First-principles data

r²SCAN run on Mg2TiNbO6 (No. 146) finished: formation energy = -3.00 eV/atom
PET-OMAD-S (machine-learned potential) run on Mg2AgGaTe4 (No. 121), +4.5% strain along the [001] axis, no transverse cell relaxation finished: lowest optical phonon at the zone centre (negative if imaginary) = 45.67 cm⁻¹
rVV10 run on LiAg3 (Pm-3m) finished: volume = 17.4 Å³/atom
HSE run on tetragonal yttrium niobate (No. 88), ε_[001] = +0.75%, uniaxial finished: calculated smallest direct gap = 5.652 eV [experiment: unstrained YNbO4 (C2/c): band gap 4.4 eV (transmittance)]
PET-OMAD-S (machine-learned potential) run on TiV2Rh9 (No. 164) (remark: without LO-TO splitting) finished: highest zone-center phonon = 269 cm-1
r²SCAN run on PdInSn (P63mc) finished: resistivity from phonons at 300 K (in the basal plane) = 12.22 μΩ cm, resistivity from phonons at 300 K (along c) = 20.50 μΩ cm, electron-phonon coupling constant λ = 0.500, electrons' mean free path at 300 K = 8.939 nm
r²SCAN run on LaRu (No. 221) finished: resistivity at 300 K = 20.4 μΩ cm
r²SCAN run on MgAuGa (No. 216) (remark: without LO-TO splitting) finished: highest zone-center phonon = 239 cm-1
B3LYP run on CsVI3 (No. 194) (remark: not the ground state) finished: largest spin moment on one atom = 2.832 μB [experiment: ordered moment 1.6 μB (CsNiCl3 type, for V, extrapolated to 0 K)]
evGW0@r2SCAN run on titanium(IV) nitride (No. 220), same cell size and shape as Zr3N4 finished: calculated smallest direct gap = 1.104 eV
DFT-LDA run on L10 AuCu (P4/mmm), -2.4% uniaxial strain along [001] (remark: doubtful: the k-mesh, or the interpolation on it, may be too coarse) finished: energy relative to the unstrained cell = 2.243 meV/atom, uniaxial stress, positive in tension = -0.793 GPa
PET-OMat-S (machine-learned potential) run on AuAlSe2 (No. 166) finished: formation energy = -0.53 eV/atom
HSE run on PdAu (No. 166) finished: calculated band gap = 0.00 eV
r2SCAN0 run on MgV2S2O4 (No. 12) finished: calculated band gap = 3.24 eV
GGA-PBEsol run on CsCd4P2As (P4/mmm) finished: elastic constant C13 = 15.83 GPa, elastic constant C33 = 41.84 GPa, elastic constant C44 = 11.06 GPa, Poisson's ratio (Hill average) = 0.274, longitudinal speed of sound in a polycrystal = 3.064 km/s, transverse speed of sound in a polycrystal = 1.710 km/s
optB88-vdW run on LaCoZnGa2 (No. 119) finished: density of states within about 0.2 eV of the Fermi level = 0.946 states/eV per atom, spin polarisation near the Fermi level = -29.83 %, largest spin moment on one atom = 1.087 μB
r²SCAN run on Zr6Ti4AgAu (No. 139) finished: density of states within about 0.4 eV of the Fermi level = 1.084 states/eV per atom
r²SCAN run on Pd2InF8 (No. 12), ε_[010] = -0.5%, uniaxial finished: calculated band gap = 0.00 eV
HSE run on CdIn2SiN4 (I-42m), at 15 GPa finished: lowest optical phonon at the zone centre (negative if imaginary) = 124.6 cm⁻¹
HSE run on LaSnSbS6 (No. 149) finished: volume = 25.3 Å³/atom
GGA-PBEsol run on BSiPN4 (No. 146), +4.5% (10-10) biaxial strain finished: lowest optical phonon at the zone centre (negative if imaginary) = 243.5 cm⁻¹, mean electronic relative permittivity = 3.918, long-wavelength refractive index (mean over directions) = 1.979
optB88-vdW run on Ni5Au (No. 123) finished: volume = 12.1 Å³/atom
GGA-PBEsol run on Cs2KMoBrF5 (I4mm) finished: lowest optical phonon at the zone centre (negative if imaginary) = 50.62 cm⁻¹
HSE run on PtNiSi (No. 129) finished: volume = 12.5 Å³/atom
HSE run on Sc3SbBi2 (No. 164) finished: calculated band gap = 0.00 eV
GGA-PBEsol run on Ta2W2Ti (C2/m) finished: bulk modulus = 226 GPa
GGA-PBEsol run on stannite-type copper cadmium tin selenide finished: volume = 24.1 Å³/atom [experiment: volume 24.26 Å³/atom (diffraction)]
HSE run on Y4Zr4PbSb3 (No. 107) finished: volume = 25.7 Å³/atom
MACE-MPA-0 (machine-learned potential) run on CdSbP (C2), +1% uniaxial strain along [100] finished: energy relative to the unstrained cell = 0.257 meV/atom, uniaxial stress, positive in tension = 0.294 GPa
r2SCAN+SOC run on RhPtAl2 (No. 139) finished: density of states within about 0.2 eV of the Fermi level = 0.244 states/eV per atom, mean Fermi velocity = 8.994 10⁵ m/s
GGA-PBEsol run on ZnAgAl2 (No. 123) (remark: doubtful) finished: mean Fermi velocity = 10.82 10⁵ m/s
GGA-PBEsol run on Pb3Zn2S5 (No. 166) finished: lowest optical phonon at the zone centre (negative if imaginary) = 25.66 cm⁻¹